DFT results

Compound, Space group, Case, measured, Functional, Remark, Electron affinity [eV]
MgZnO2, P3m1, "(11-20) surface, 4.9 Å film", -, DFT-LDA, -, 3.8
InGa3Sb4, R3m, "(11-20) surface, 11.2 Å film", -, DFT-LDA, -, 4.2
alpha-quartz GeO2, P3121, "(0001) face, t_film = 9.5 Å", -, DFT-LDA, -, 5.1
ordered Hf0.25Zr0.75Se2, P-3m1, "2D sheet, 3-layer stack", -, rev-vdW-DF2, -, 5.5
ordered Ge0.5Si0.5O2, P21, "(001) face, t_film = 14.1 Å", -, GGA-PBEsol, -, 5.2
In2NP, R3m, "(11-20) face, t_film = 7.6 Å", -, GGA-PBEsol, -, 4.6
wolframite-type ScTaO4, P2/c, "(001) surface, 10.2 Å film", -, GGA-PBEsol, -, 3.5
orthorhombic GeS, -, "2D sheet, 1 ML", GeS (Pnma): electron affinity = 4.11 eV (photoemission ionisation energy minus band gap), rev-vdW-DF2, -, 3.5
LuF3, P-3c1, "(0001) surface, 10.3 Å film", -, GGA-PBE, -, 2.1
ordered Sn0.5Ge0.5CrTe3, -, 2D sheet, -, GGA-PBEsol, doubtful, 4.8
ordered In0.2Ga0.4Al0.4As, Cm, "(010) face, t_film = 4.1 Å", -, PBE+D3(BJ), -, 3.6
YScAlN3, P3m1, "(11-20) surface, 8.0 Å film", -, DFT-LDA, -, 2.8
K5Ba2Sb3, I4/mmm, "(100) surface, 11.6 Å film", -, r2SCAN+D3(BJ)-ATM, -, 2.0
GaAl2As3, Imm2, "(010) surface, 18.1 Å film", -, GGA-PBE, -, 4.2
Al2PAs, R3m, "(11-20) surface, 3.9 Å film", -, HSE, -, 3.5
Zn2SiO4, Pbam, "(010) surface, 9.4 Å film", -, r²SCAN, -, 3.2